Calculated properties

With rev-vdW-DF2, we obtain for rhombohedral niobium diselenide (NbSe$_2$) (R$\bar{3}$m) (on the lattice of NbS2) a theoretical band gap of 0.00 eV. Measurements on unstrained NbSe2 (trigonal prismatic polymorph) find a band gap of 0 eV (a metal, no gap). With PBE0@PBE, we obtain for tetragonal zirconia (ZrO$_2$) (P4$_2$/nmc) (+1% uniaxial strain along [110]) a theoretical band gap of 6.72 eV. In the lab, unstrained ZrO2 (tetragonal, P42/nmc) shows a band gap of 5.8 eV. With r2SCAN, we obtain for NiAs-type molybdenum mononitride (+0.75% biaxial strain in the (11-20) plane) a theoretical band gap of 0.00 eV. In experiments on unstrained MoN (hexagonal, ordered, P63mc), the band gap is 0 eV (a metal, no gap). Calculations on SnGe2O6 (C222) with HSE06@PBE yield a theoretical band gap of 4.37 eV. With WC, we obtain for C14 NbFe$_2$ a theoretical band gap of 0.00 eV. With HSE06@PBE, we obtain for β-germanium nitride (-1% uniaxial strain along [0001]) a theoretical band gap of 3.32 eV. Calculations on monoclinic Al3 N8 Nb3 (Pm) with HSE06 yield a theoretical band gap of 1.94 eV. Calculations on monoclinic Al2 Ga1 N3 (Cm) (Cm order with 50% unlike pairs) with PBE0@PBE yield a theoretical band gap of 5.15 eV. Measurements on Al2 Ga1 N3 (alloy, P63mc) find a band gap of 4.87 eV (film, optical transmittance and reflectance). Calculations on CaCdZnS3 (P3m1) with GW (G0W0@PBE) yield a theoretical band gap of 2.52 eV. Calculations on Mg2ZnO3 (P-3m1) with PBE0@PBE yield a theoretical band gap of 5.61 eV. Calculations on rhombohedral S1 Se1 W1 (R3m) (at 3 GPa) with GW (G0W0@PBE) yield a theoretical band gap of 0.99 eV. When S1 Se1 W1 (R3m) is measured, the optical gap is 1.77 eV (film, 1 layer, 295 K, micro-photoluminescence peak). Calculations on tetragonal In1 N2 Y1 (P4/nmm) with r2SCAN yield a theoretical band gap of 1.14 eV. Calculations on tetragonal ordered Cd$_{0.25}$Zn$_{0.75}$O (P$\bar{4}$m2) with HSE06@PBE yield a theoretical band gap of 1.78 eV. In experiments on Cd0.25Zn0.75O (alloy, P63mc), the band gap is 2.46 eV (film, near-band-edge luminescence). With PBEsol, we obtain for LiPd (P-6m2) (+3% biaxial strain in the (10-10) plane) a theoretical band gap of 0.00 eV. Calculations on cubic lead hafnate with HSE06 yield a theoretical band gap of 3.52 eV. Measurements on PbHfO3 (perovskite, Pbam) find a band gap of 3.4 eV (optical measurement). Calculations on rhombohedral silver bismuth selenide (+3.6% uniaxial strain along [11-20]) with SCAN (remark: doubtful: so small a gap may close between the k-points) yield a theoretical band gap of 0.05 eV. Measurements on unstrained AgBiSe2 (P-3m1) find a band gap of 0.6 eV (at an unstated temperature). Calculations on a sheet of In1 Sb1 Se1 Te2 with HSEsol yield a theoretical band gap of 1.10 eV. With B3LYP, we obtain for marcasite-type ruthenium diantimonide (-2% biaxial strain in the (001) plane) a theoretical band gap of 0.99 eV. When unstrained RuSb2 (marcasite, Pnnm) is measured, the band gap is 0.29 eV (single crystal, electrical resistivity). Calculations on hexagonal C2 Si1 Ti1 (P6$_3$mc) (+1.6% biaxial strain in the (11-20) plane, other dimensions held) with PBE yield a theoretical band gap of 1.14 eV. Calculations on orthorhombic Pt2 Ta1 Y1 (Amm2) with LDA yield a theoretical band gap of 0.00 eV. Calculations on hexagonal ordered Sn$_{0.5}$Si$_{0.5}$C (P$\bar{6}$m2) with LDA yield a theoretical band gap of 0.48 eV. Calculations on monoclinic Ba1 O12 Sb4 Sr1 (P2/m) with RPBE yield a theoretical band gap of 3.21 eV. With optB88-vdW, we obtain for tetragonal Ge2 Hf3 (P4/mbm) a theoretical band gap of 0.00 eV. When Ge2 Hf3 (P4/mbm) is measured, the band gap is 0 eV (metallic, no gap). Calculations on orthorhombic O8 Si1 Sn1 Zr2 (Pmmm) with HSE06 yield a theoretical band gap of 3.34 eV.